{"compound": "MnLaAsTe", "space_group": "Pmmn, orthorhombic", "method": "HSE06", "calculated least direct gap [eV]": 0.85, "calculated band gap with spin-orbit coupling [eV]": 0.68}
{"compound": "WCu3O5", "space_group": "C2/m, monoclinic", "method": "r²SCAN+U", "calculated least direct gap [eV]": 0.48}
{"compound": "AlF3", "space_group": "Fd-3m", "method": "HSE06", "calculated least direct gap [eV]": 10.77, "experiment": "AlF3 (R-3c): band gap = 11.0 eV (approximate value)"}
{"compound": "Co2Sb2O5", "space_group": "P1, triclinic", "method": "r²SCAN+U+rVV10", "calculated least direct gap [eV]": 1.92}
{"compound": "Sn2AlIr3Ta3Li", "space_group": "Imm2, orthorhombic", "method": "HSE06", "calculated least direct gap [eV]": 1.76, "calculated band gap with spin-orbit coupling [eV]": 1.35}
{"compound": "Ba2S2O8", "space_group": "Pm, monoclinic", "method": "HSE06", "calculated least direct gap [eV]": 5.21, "calculated band gap with spin-orbit coupling [eV]": 5.11}
{"compound": "MgBaSe2", "space_group": "Pnma, orthorhombic", "method": "HSE06", "calculated least direct gap [eV]": 2.52}
{"compound": "K2P", "space_group": "R-3m", "method": "HSE06", "calculated least direct gap [eV]": 0.89}
{"compound": "BaPdAl2O5", "space_group": "C2", "method": "HSE06", "calculated least direct gap [eV]": 2.31, "density [g/cm³]": 4.80}
{"compound": "Cr2PdRb2Te4", "space_group": "Fmmm, orthorhombic", "method": "HSE06", "calculated least direct gap [eV]": 1.40}
{"compound": "CrAuCuO5", "space_group": "Pnma, orthorhombic", "method": "r²SCAN+U", "calculated least direct gap [eV]": 0.67}
{"compound": "Ti2VO6", "space_group": "P42/mnm", "method": "HSE06", "calculated least direct gap [eV]": 2.80, "density [g/cm³]": 4.44, "energy above competing phases [meV/atom]": 46}
{"compound": "AlInSrO4", "space_group": "Pna2_1, orthorhombic", "method": "r2SCAN", "calculated least direct gap [eV]": 2.75}
{"compound": "LiBe3O5B", "space_group": "P2_1, monoclinic", "method": "HSE06", "calculated least direct gap [eV]": 8.57}
{"compound": "Tc3Sr2BaO9", "space_group": "I4/mmm, tetragonal", "method": "HSEsol", "calculated least direct gap [eV]": 2.78, "density [g/cm³]": 6.79, "energy above competing phases [meV/atom]": 7}
{"compound": "strontium telluride", "space_group": "Cmcm, orthorhombic", "method": "HSE06", "calculated least direct gap [eV]": 2.07, "experiment": "SrTe (Fm-3m): smallest direct gap = 3.6 eV (optical spectroscopy)"}
{"compound": "RhTaO4", "space_group": "I41md", "method": "HSE06", "calculated least direct gap [eV]": 2.75, "calculated band gap with spin-orbit coupling [eV]": 2.72}
{"compound": "AgC2Sb", "space_group": "P21/m", "method": "r²SCAN+rVV10", "calculated least direct gap [eV]": 0.63}
{"compound": "hexagonal perovskite cesium magnesium trichloride", "method": "HSE06", "calculated least direct gap [eV]": 6.66, "experiment": "band gap = 8.5 eV"}
{"compound": "MgBaNa2I6", "space_group": "P2_1, monoclinic", "method": "HSE06", "calculated least direct gap [eV]": 4.06, "calculated band gap with spin-orbit coupling [eV]": 3.77}
{"compound": "ZnHgAg2Cl4", "space_group": "I-42m, tetragonal", "method": "HSE06", "calculated least direct gap [eV]": 3.38, "calculated band gap with spin-orbit coupling [eV]": 2.42}
{"compound": "Ti3Al2O5", "space_group": "P-1, triclinic", "method": "r²SCAN+U", "calculated least direct gap [eV]": 0.27}
{"compound": "MoInAuS4", "space_group": "P1, triclinic", "method": "r²SCAN+rVV10", "calculated least direct gap [eV]": 1.38}
{"compound": "Sn3HfO5", "space_group": "C2/m, monoclinic", "method": "r²SCAN+rVV10", "calculated least direct gap [eV]": 2.21}
{"compound": "C28H26O4N8S14", "space_group": "P-1, triclinic", "method": "HSE06+D3", "calculated least direct gap [eV]": 2.32, "density [g/cm³]": 1.63, "energy above competing phases [meV/atom]": 316}
{"compound": "VNbO5", "space_group": "Pmn2_1, orthorhombic", "method": "HSE06", "calculated least direct gap [eV]": 3.58}
{"compound": "V2Mg3O5", "space_group": "C2/m, monoclinic", "method": "HSE06", "calculated least direct gap [eV]": 3.19, "density [g/cm³]": 4.44, "energy above competing phases [meV/atom]": -2}
{"compound": "Cd2BiCl7", "space_group": "P2_1, monoclinic", "method": "HSE06", "calculated least direct gap [eV]": 4.44}
{"compound": "YNb3O6", "space_group": "P-62m", "method": "HSE06", "calculated least direct gap [eV]": 2.25}
{"compound": "Zr3GaN5", "space_group": "Cmc2_1, orthorhombic", "method": "r2SCAN", "calculated least direct gap [eV]": 0.93}
{"compound": "SnZrNiO6", "space_group": "P4_2nm, tetragonal", "method": "r²SCAN+U+rVV10", "calculated least direct gap [eV]": 0.64}
{"compound": "Cs2NiFeO4", "space_group": "P-1", "method": "HSE06", "calculated least direct gap [eV]": 3.27, "density [g/cm³]": 5.02, "energy above competing phases [meV/atom]": 44}